Calculated properties

ZrHf₃S₄Te₄ (Pm, No. 6) by mBEEF => theoretical band gap 0.00 eV
BiSrO₃, (11-20)-oriented slab, about 12 Å thick (on the ordered crystal's own axes), with S for the outermost O by HISS => theoretical band gap 2.14 eV
(001)-oriented ZnAgNiLa₂ surface (P2₁/m, No. 11), 13.8 Å film by HSE06 hybrid DFT => theoretical band gap 0.00 eV
(11-20)-oriented corundum-type Ga₂O₃ surface, 10.0 Å film by HISS => theoretical band gap 4.34 eV [measured: bulk Ga2O3 (α, corundum, R-3c): band gap = 5.1 eV]
Ca₅BaAs₆ (Amm2, No. 38) by r2SCAN meta-GGA (remark: doubtful: the gap is so narrow that the bands may be crossed or inverted) => theoretical band gap 0.08 eV
(010)-oriented VNbO₅ surface (P2₁/m, No. 11), 7.4 Å film by HSE06 hybrid DFT => theoretical band gap 3.48 eV
(001)-oriented VYO₃ surface (Pnma, No. 62), 10.4 Å film by HSE06 hybrid DFT (remark: doubtful) => theoretical band gap 2.05 eV [measured: bulk VYO3 (orthorhombic perovskite, G-type spin and C-type orbital order, Pnma): band gap = 1.5 eV (single crystal, 10 K, reflectivity with Kramers-Kronig analysis)]
WHf₃C₄ (C2/m, No. 12) by r2SCAN-L => theoretical band gap 0.00 eV
TaCo2Al (Fm-3m), (110) surface, 8.3 Å film by HSE06 hybrid DFT => theoretical band gap 0.00 eV
VFe2Zn3 (P4/mmm) by PBEsol+DMFT => theoretical band gap 0.00 eV
BaAs₃ (P2₁/c, No. 14) by GW (G0W0@r2SCAN) => theoretical band gap 1.65 eV
(110)-oriented W surface (Pm-3n, No. 223), 15.1 Å film by HSE03 => theoretical band gap 0.00 eV [measured: bulk W (β, Pm-3n): band gap = 0 eV (a metal, no gap)]